First-principles data

Crystal	Space group	Case	Method	Result	measured
monoclinic Ti3NbMo2C6	C2/m, no. 12	-	r2SCAN	E_f -0.62 eV per atom	-
trigonal CaTa2O6 (calcium metatantalate)	P-3, no. 147	-	PBE0	E_f -3.11 eV per atom	-
rhombohedral ordered InSe0.5S0.5	R3m, no. 160	-	r²SCAN+rVV10	V/N 27.9 Å³/atom	-
monoclinic OsSi2S2(010) slab	P2_1/c, no. 14	-	r2SCAN	VBM depth below vacuum 5.25 eV	-
hexagonal PbSnO3 (lead metastannate)	P6_3mc, no. 186	-	r2SCAN	V/N 18.0 Å³/atom	PbSnO3 (Fd-3m): volume 15.39 Å³/atom (diffraction)
tetragonal TlIn	I4_1md, no. 109	-	r2SCAN	intermediate-to-maximum principal plasma frequency ratio 1; flat-surface solar absorptance 16 %; luminous transmittance in daylight (10 nm film) 16 %; plasmonic quality factor −ε_1/ε_2 at 633 nm 1.17; R at 633 nm 80 %; reflectivity difference ΔR between polarisations at λ = 633 nm 3 points	-
trigonal ZnAlON	P3m1, no. 156	temperature: 300, grain: 20	HSE06	HSE06 lattice thermal conductivity κ_lat in the c direction at 300 K from the phonon Boltzmann equation 49.87 W/(m·K)	-
trigonal BeGaAsTe	P3m1, no. 156	-	r²SCAN+rVV10	modulus of rigidity 44 GPa; Young's modulus (Y) 109 GPa	-